DFT results

With r²SCAN+rVV10, we obtain for Ca7 Mg2 Sb2 Te6 (R-3m, #166) a theoretical band gap of 0.5 eV.
With hybrid DFT (HSE06), we obtain for Ca5 Cu1 O13 V3 (P6_3/m, #176) a theoretical band gap of 3.3 eV.
With hybrid DFT (HSE06), we obtain for lead metatantalate (P-31m, #162) a theoretical band gap of 3.9 eV.
Calculations on Bi1 Cs1 Hf2 S6 (C2/m, #12) with hybrid DFT (HSE06) yield a theoretical band gap of 2.0 eV.
With DFT (r2SCAN), we obtain for Sc3W2Si4 (P41212) a theoretical band gap of 0.0 eV.
With hybrid DFT (HSE06), we obtain for As2 Ca6 Mg2 Te5 (R-3m, #166) a theoretical band gap of 2.1 eV.
With hybrid DFT (HSE06), we obtain for Ge1 Li1 Mg1 S3 (P-31m, #162) a theoretical band gap of 3.2 eV. Measurements on Ge1 Li1 Mg1 S3 (phase not stated) find a band gap of 3.18 eV.
Calculations on Th3As4 (I-43d) with hybrid DFT (HSE06) yield a theoretical band gap of 0.6 eV. Experimentally, it has a band gap of 0.39 eV (experimental value quoted from Schoenes et al.).
Calculations on K1 O1 Rb1 (F-43m, #216) with DFT (r2SCAN) yield a theoretical band gap of 2.0 eV.
With DFT (r2SCAN), we obtain for Ce1 N2 Pm1 (Fd-3m, #227) (remark: 4f levels left out) a theoretical band gap of 0.0 eV.
Calculations on Al3 Bi4 Fe1 O12 (R3c, #161) with r²SCAN+U yield a theoretical band gap of 2.6 eV.
With r²SCAN+rVV10, we obtain for monoclinic gallium(II) telluride a theoretical band gap of 1.3 eV. In experiments on it, the band gap is 1.8 eV (layered, 0 K).
With an optimally tuned hybrid with spin-orbit coupling, we obtain for 15R-zinc(II) sulfide (R3m, #160) a theoretical band gap of 4.2 eV. Experimentally, ZnS (phase not stated) has a band gap of 3.6 eV (bulk).
With hybrid DFT (HSE06), we obtain for Ca2 Mg4 N4 O5 Sr5 (R3m, #160) a theoretical band gap of 3.1 eV.
Calculations on Cl5 Rh1 Sn1 (P2_1, #4) with DFT (r2SCAN) yield a theoretical band gap of 1.9 eV.
With hybrid DFT (HSE06), we obtain for Zr4O11H6 (C2) a theoretical band gap of 5.4 eV.
Calculations on Bi1 F8 In1 (C2/m, #12) with HSE06+D3 yield a theoretical band gap of 5.1 eV.
Calculations on In2AlP3 (I-4m2) with hybrid DFT (HSE06) yield a theoretical band gap of 2.1 eV.
With hybrid DFT (HSE06), we obtain for Au2 Ba1 Ge1 Se4 (I222, #23) a theoretical band gap of 1.0 eV.
With hybrid DFT (HSE06), we obtain for Al3 As1 P2 (Imm2, #44) a theoretical band gap of 2.1 eV.
Calculations on LiAg3Se2 (Pn-3m) with HSE06 with spin-orbit coupling yield a theoretical band gap of 0.0 eV.
With B3LYP, we obtain for Cu27 Lu1 O28 Pd1 Sr13 (P1, #1) a theoretical band gap of 2.6 eV.
With DFT (r2SCAN), we obtain for Au11 Cu1 (Cmcm, #63) a theoretical band gap of 0.0 eV.
Calculations on Bi2 F4 S1 (P-3m1, #164) with hybrid DFT (HSE06) yield a theoretical band gap of 2.9 eV.
Calculations on O9 Si4 Tl2 (P6_3/m, #176) with hybrid DFT (HSE06) yield a theoretical band gap of 4.4 eV.
Calculations on Na2MnTeO6 (P-31c) with hybrid DFT (HSE06) yield a theoretical band gap of 4.4 eV.
With hybrid DFT (HSE06), we obtain for Li2 S16 Si4 V7 (P1, #1) a theoretical band gap of 2.6 eV.
With hybrid DFT (HSE06), we obtain for F1 Li1 Mg1 O1 (Pnma, #62) a theoretical band gap of 5.9 eV.
Calculations on Ag1 Br3 Cd1 (R-3, #148) with hybrid DFT (HSE06) yield a theoretical band gap of 3.2 eV.
Calculations on TlAcW2O8 (I-4) with DFT (r2SCAN) yield a theoretical band gap of 3.4 eV.
Calculations on Hg2 Mg1 Te3 (P3m1, #156) with hybrid DFT (HSE06) yield a theoretical band gap of 0.6 eV.
With hybrid DFT (HSE06), we obtain for Cu2 La2 O7 Sr1 (I4/mmm, #139) a theoretical band gap of 1.6 eV.